PbGe₂ in P3m1 | PBEsol | average DOS within approximately ±0.4 eV of the Fermi level: 0.313 states/eV per atom
V5B2Si in I4/mcm, -2% biaxial strain in the (001) plane | r2SCAN | average DOS within approximately ±0.4 eV of the Fermi level: 0.412 states/eV per atom | strain energy per atom: 15.90 meV per atom | mean in-plane stress σ∥ (positive = tensile): -11.78 GPa
NaInFe₄O₈ in F4̄3m | LDA (remark: not the ground state; doubtful: the average over energy may be far from the value at the Fermi level itself, and can even change the other way) | average DOS within approximately ±0.4 eV of the Fermi level: 1.030 states/eV per atom | spin polarization P close to the Fermi level: -11.28 %
MoGeO₄ in Cmmm | PBEsol | average DOS within approximately ±0.4 eV of the Fermi level: 0.363 states/eV per atom | largest local magnetic moment (spin contribution): 0.786 Bohr magnetons
C14 ScFe₂ in P6₃/mmc | PBEsol | average DOS within approximately ±0.4 eV of the Fermi level: 0.941 states/eV per atom | spin polarization P close to the Fermi level: 5.04 % | largest local magnetic moment (spin contribution): 1.519 Bohr magnetons
antiperovskite tetracobalt nitride, no spin | PBE | average DOS within approximately ±0.4 eV of the Fermi level: 2.212 states/eV per atom
Pd₄GeSi in C2/m, on the lattice of Ni4GeSi | PBE | average DOS within approximately ±0.4 eV of the Fermi level: 0.321 states/eV per atom
HfTaSi₂O₈ in C2/m, -1.5% biaxial strain in the (100) plane | PBE+D3(BJ) (remark: doubtful) | average DOS within approximately ±0.4 eV of the Fermi level: 0.082 states/eV per atom
Au₄In₇Sb in Amm2, at 2 GPa | LDA | average DOS within approximately ±0.4 eV of the Fermi level: 0.307 states/eV per atom
Zr₅SnN₆ in C2/m, on the lattice of Ti5SnN6 | PBEsol | average DOS within approximately ±0.4 eV of the Fermi level: 0.255 states/eV per atom
Sn₃MoSe₆Te₂ in Pm | PBEsol | average DOS within approximately ±0.4 eV of the Fermi level: 0.465 states/eV per atom
Ti₂RuIrO₈ in Cmm2, -2% uniaxial strain along [010] | PBE | average DOS within approximately ±0.4 eV of the Fermi level: 0.428 states/eV per atom | spin polarization P close to the Fermi level: -1.98 % | largest local magnetic moment (spin contribution): 0.539 Bohr magnetons | strain energy per atom: 4.466 meV per atom | tension-positive uniaxial stress: -6.341 GPa
Hf2Zr3Ti2N7 in C2/m, -3% uniaxial strain along [001] | PBE | average DOS within approximately ±0.4 eV of the Fermi level: 0.357 states/eV per atom
Ba₂Zr₂V₃O₁₂ in R3̄ | vdW-DF-cx | average DOS within approximately ±0.4 eV of the Fermi level: 0.420 states/eV per atom | largest local magnetic moment (spin contribution): 1.320 Bohr magnetons
NiRu3Si8 in Pm-3m | BLYP | average DOS within approximately ±0.4 eV of the Fermi level: 0.495 states/eV per atom
Ta₃AlC₂ MAX phase, +2% uniaxial strain along [0001], other dimensions held | PBEsol | average DOS within approximately ±0.4 eV of the Fermi level: 0.196 states/eV per atom | strain energy per atom: 5.674 meV per atom | tension-positive uniaxial stress: 7.477 GPa
Al₃B₅N₄As₄ in Cm | r2SCAN (remark: doubtful: the average over energy may be far from the value at the Fermi level itself, and can even change the other way) | average DOS within approximately ±0.4 eV of the Fermi level: 0.122 states/eV per atom
Cd3MgCu2O6 in P31m | r2SCAN | average DOS within approximately ±0.4 eV of the Fermi level: 0.354 states/eV per atom | spin polarization P close to the Fermi level: -91.27 % | largest local magnetic moment (spin contribution): 0.633 Bohr magnetons
WMoTe4 in P21/m | r2SCAN+D3(BJ) | average DOS within approximately ±0.4 eV of the Fermi level: 0.260 states/eV per atom
TiNbN₂ in P321 | PBEsol | average DOS within approximately ±0.4 eV of the Fermi level: 0.406 states/eV per atom
GaIn₂B₃Sb₆ in P3m1 | PBEsol+D3(BJ) | average DOS within approximately ±0.4 eV of the Fermi level: 0.234 states/eV per atom
CaHfPd10 in P6/mmm | LDA | average DOS within approximately ±0.4 eV of the Fermi level: 0.755 states/eV per atom
La₂Pd₂ZnSn in Pc, -2.4% biaxial strain in the (100) plane | r2SCAN | average DOS within approximately ±0.4 eV of the Fermi level: 0.611 states/eV per atom | strain energy per atom: 6.822 meV per atom | mean in-plane stress σ∥ (positive = tensile): -2.028 GPa
AlB₅P₆ in Amm2 | PBE+D3 | average DOS within approximately ±0.4 eV of the Fermi level: 0.046 states/eV per atom
Ti₈Si₅Ge₃ in Pm, -1% biaxial strain in the (001) plane | PBE | average DOS within approximately ±0.4 eV of the Fermi level: 0.555 states/eV per atom
Co₈SiGe₃ in P6̄m2 | LDA | average DOS within approximately ±0.4 eV of the Fermi level: 1.271 states/eV per atom
Pb₆Ge₅Sn in P3m1 | MS2 | average DOS within approximately ±0.4 eV of the Fermi level: 0.502 states/eV per atom
LuBa₂Cu₃O₆ in P4/mmm, +2.4% uniaxial strain along [001] | PBE (remark: doubtful) | average DOS within approximately ±0.4 eV of the Fermi level: 0.262 states/eV per atom
Pt₄S₂Se₃Te₃ in P3m1 | r2SCAN+rVV10 | average DOS within approximately ±0.4 eV of the Fermi level: 0.281 states/eV per atom
MnFe₂Pt₄Co₅ in Pmmm | LDA | average DOS within approximately ±0.4 eV of the Fermi level: 1.352 states/eV per atom | spin polarization P close to the Fermi level: 0.51 % | largest local magnetic moment (spin contribution): 2.684 Bohr magnetons
LaMnSi in P4/nmm, spins alternating (001) planes | PBEsol | average DOS within approximately ±0.4 eV of the Fermi level: 0.889 states/eV per atom | largest local magnetic moment (spin contribution): 1.769 Bohr magnetons | energy referenced to the solution from a ferromagnetic initial guess: 9.97 meV per Mn atom [measured: LaMnSi (P4/nmm): ordered moment = 3.27 μB (powder, for Mn, 1.4 K, neutron diffraction)]
MnAl₆ in Cmcm, +2.25% biaxial strain in the (001) plane | PBE | average DOS within approximately ±0.4 eV of the Fermi level: 0.356 states/eV per atom | strain energy per atom: 9.662 meV per atom | mean in-plane stress σ∥ (positive = tensile): 4.281 GPa